DFT results

## MgAl2O4 spinel [Fd-3m]
GGA-PBEsol results
lattice constant a: 8.106 Å
density: 3.549 g/cm³
mean distance to the nearest neighbour: 1.926 Å
mean distance from Mg to its 4 nearest neighbours: 1.944 Å
observed: a = 8.084 Å (spinel, powder), density 3.578 g/cm³ (single crystal)

## lonsdaleite Si, at a pressure of 2 GPa
GGA-PBEsol results
elastic constant C33: 222.8 GPa
elastic constant C44: 46.93 GPa
Poisson's ratio (Hill average): 0.251
longitudinal speed of sound in a polycrystal: 8.789 km/s
transverse speed of sound in a polycrystal: 5.066 km/s
elastic Debye temperature: 621.0 K
observed: Si (Fd-3m) at ambient pressure: Poisson's ratio 0.27 (298 K), longitudinal speed of sound 8.95 km/s (298 K, isotropic average from elastic moduli), transverse speed of sound 5.5 km/s; Si (phase not stated) at ambient pressure: Debye temperature 645 K (low temperature limit)

## antiperovskite K3AuO
GGA-PBE results
volume: 30.3 Å³ per atom
observed: volume 28.78 Å³/atom (diffraction)

## WSTe [F-43m], on the lattice of ReSTe
LDA results
theoretical band gap: 0.00 eV

## W7Ti [P-4m2]
GGA-PBE results
density of states within about 0.2 eV of the Fermi level: 0.680 states/eV per atom

## W3Nb2 [R-3m], cell parameters taken from W3Mo2
optB88-vdW results
density of states within about 0.2 eV of the Fermi level: 0.464 states/eV per atom

## AgCuAl [P3m1], on the lattice of NiCuAl
GGA-PBEsol results
resistivity at 300 K: 3.6 μΩ cm

## L12 YAl3
GGA-PBEsol results
resistivity at 300 K: 8.2 μΩ cm

## Al3P2Sb [I-4m2], +1.6% biaxial strain in the (001) plane, other dimensions held
GGA-PBEsol results
mean electron mass: 0.34 electron masses

## β-Sn, +2.4% equibiaxial strain in (001)
r²SCAN results
lowest optical phonon at the zone centre (negative if imaginary): 42.77 cm⁻¹

## BaSn5 [P6/mmm], cell parameters taken from BaAu5
LDA results
density of states within about 0.2 eV of the Fermi level: 0.508 states/eV per atom

## epsilon-TaN [P-62m]
GGA-PBEsol results
resistivity at 300 K: 10.7 μΩ cm
observed: resistivity 128 μΩ cm (ε)

## β-cristobalite SiO2 [I-42d], +1% equibiaxial strain in (001)
LDA results
hole mass (harmonic mean over directions): 2.821 m_e
energy relative to the unstrained cell: 0.280 meV/atom
mean in-plane stress, positive in tension: 0.333 GPa

## HfWVC3 [P3m1]
revPBE results
remark: doubtful: it includes the strain energy of another functional's geometry
energy of formation: -0.41 eV per atom

## rock-salt RbBr
GGA-PBE results
shear modulus (Hill average): 6.34 GPa
Young's modulus (Hill average): 16.14 GPa
elastic constant C11: 27.06 GPa
elastic constant C12: 4.29 GPa
elastic constant C44: 4.19 GPa
observed: shear modulus 6.46 GPa (rock salt, single crystal, 300 K, Hill average of measured single-crystal constants, ultrasonic pulse), Young's modulus 17 GPa (polycrystal, 298 K), C11 30.98 GPa (fcc, single crystal, 300 K, isothermal, converted from adiabatic, ultrasonic), C12 4.73 GPa (single crystal, 220 K), C44 3.802 GPa (fcc, single crystal, 300 K, adiabatic, ultrasonic)

## NaTl-type LiZn
PBE+D4 results
density of states within about 0.4 eV of the Fermi level: 0.307 states/eV per atom

## B19 MoIr
PW91 results
theoretical band gap: 0.00 eV
observed: band gap 0 eV (a metal, no gap)

## Hf3Be [P63/mmc]
PET-OMAD-S (machine-learned potential) results
volume: 18.4 Å³ per atom

## Ti2CGe MAX phase, under uniaxial strain of -1.5% in the [0001] direction
RPBE results
volume: 13.7 Å³ per atom

## Mg2FeCl6 [Fm-3m]
GGA-PBEsol results
remark: doubtful
volume: 19.7 Å³ per atom

## CaPd2Ge2 [I4/mmm]
LDA results
density of states within about 0.2 eV of the Fermi level: 0.516 states/eV per atom

## SnSiO4 [I-4], -1.2% uniaxial strain along [001]
r²SCAN results
energy relative to the unstrained cell: 0.244 meV/atom
uniaxial stress, positive in tension: -0.276 GPa

## D022 TaAl3
GGA-PBE results
theoretical band gap: 0.00 eV
observed: band gap 0 eV (metallic, no gap)

## γ-TiAl [P4/mmm], +3% biaxial strain in the (001) plane, other dimensions held
optB88-vdW results
resistivity times mean free path, ρλ (in the basal plane): 8.683 10⁻¹⁶ Ω m²
resistivity times mean free path, ρλ (along c): 11.44 10⁻¹⁶ Ω m²
mean in-plane stress, positive in tension: 6.780 GPa

## RuIrCuAl [P4mm]
r²SCAN results
density of states within about 0.2 eV of the Fermi level: 0.799 states/eV per atom
mean Fermi velocity: 2.892 10⁵ m/s
shear modulus (Hill average): 104.5 GPa
Young's modulus (Hill average): 272.7 GPa
elastic constant C11: 343.1 GPa
elastic constant C12: 166.8 GPa

## CoNiGe2 [P4/mmm]
GGA-PBEsol results
volume: 12.2 Å³ per atom

## Pt2CuAg [P4/mmm]
optB88-vdW results
density of states within about 0.2 eV of the Fermi level: 0.799 states/eV per atom
mean Fermi velocity: 4.191 10⁵ m/s

## ordered K2Te0.25Se0.75 [Pm-3m]
GGA-PBEsol results
static permittivity: 6.2

## LuPdGe [P63mc]
WC results
remark: doubtful: it includes the strain energy of another functional's geometry
energy of formation: -0.92 eV per atom

## Be [P63/mmc], at a pressure of 1.5 GPa
r²SCAN+D4 results
density of states within about 0.2 eV of the Fermi level: 0.055 states/eV per atom

## LaAuSb2 [P4/nmm]
GGA-PBEsol results
remark: without LO-TO splitting
top optical phonon: 158 cm⁻¹

## purple plague (AuAl2), at a pressure of 7.5 GPa
GGA-PBEsol results
density of states within about 0.2 eV of the Fermi level: 0.295 states/eV per atom
mean Fermi velocity: 10.93 10⁵ m/s
Drude plasma energy (mean over directions): 7.737 eV
resistivity times mean free path, ρλ (mean over directions): 9.812 10⁻¹⁶ Ω m²